Computed values

HSE run on Bi5O7I (No. 73) finished: calculated band gap = 3.74 eV; vs experiment: band gap 2.59 eV (orthorhombic, powder, UV-Vis diffuse reflectance)
r²SCAN run on Nb2Mn3Ir (P63/mmc) finished: shear modulus = 104 GPa, Young's modulus = 259 GPa
r²SCAN run on SrMgSn (No. 62) finished: width of the hyperbolic range of photon energy = 0.00 eV, chroma C* = 2, lightness L* = 79, redness a* = -2, yellowness b* = 0.0, share of sunlight that a flat surface absorbs = 50 %
r²SCAN run on WAl (No. 129) finished: bulk modulus = 199 GPa
phonons at Γ and the response to a field (r2SCAN+rVV10) run on Li2MgHfS4 (No. 12), temperature: 600, bands: hse06, carriers: electrons, doping: 19 finished: static permittivity, as AMSET was given it = 20.6, polar phonon's effective energy = 45 meV
r2SCAN+rVV10 run on Hf3Si2 (No. 127), (221) surface finished: surface energy = 2.49 J/m2
r²SCAN run on BaSe3 (P-421m) finished: volume = 29.0 Å³/atom; vs experiment: volume 28.15 Å³/atom (diffraction)
derived from AMSET without the carriers' screening of phonons (r2SCAN's bands fitted to HSE06's, with spin-orbit coupling), and from the phonons' Boltzmann equation (r2SCAN+rVV10) run on SrBiO2I (No. 63) finished: peak figure of merit with electrons at 900 K for the lattice scaled from 300 K = 0.264
r²SCAN run on Sc7Ru2Te2 (No. 44), (010) surface finished: work function = 3.89 eV
Boltzmann equation in r2SCAN, with Li's mass set to 63.5 run on beta-NaFeO2-type LiGaS2, temperature: 300, mass of: Li, mass: 63.5 finished: mean lattice thermal conductivity at 300 K by the Boltzmann equation in r2SCAN, with one element's mass changed = 6.37 W/(m K), lattice thermal conductivity in its best direction at 300 K by the Boltzmann equation in r2SCAN, with one element's mass changed = 6.89 W/(m K), lattice thermal conductivity in its worst direction at 300 K by the Boltzmann equation in r2SCAN, with one element's mass changed = 6.03 W/(m K), ratio of the best direction's lattice thermal conductivity to the worst's at 300 K by the Boltzmann equation in r2SCAN, with one element's mass changed = 1.14, mean lattice thermal conductivity with one isotope of each element at 300 K by the Boltzmann equation in r2SCAN, with one element's mass changed = 6.55 W/(m K), mean width of the phonons, as a share of their frequency, at 300 K by the Boltzmann equation in r2SCAN, with one element's mass changed = 1.53 %
GGA-PBEsol run on LaY2Ge4 (Immm) finished: phonon-limited resistivity at 300 K = 41.2 μΩ cm
r2SCAN+rVV10 run on CaY3Se4 (No. 65) finished: density = 5.39 g/cm³, energy above competing phases = 13 meV/atom, cohesive energy = 5.36 eV/atom, states at Fermi level = 0.42 per eV per atom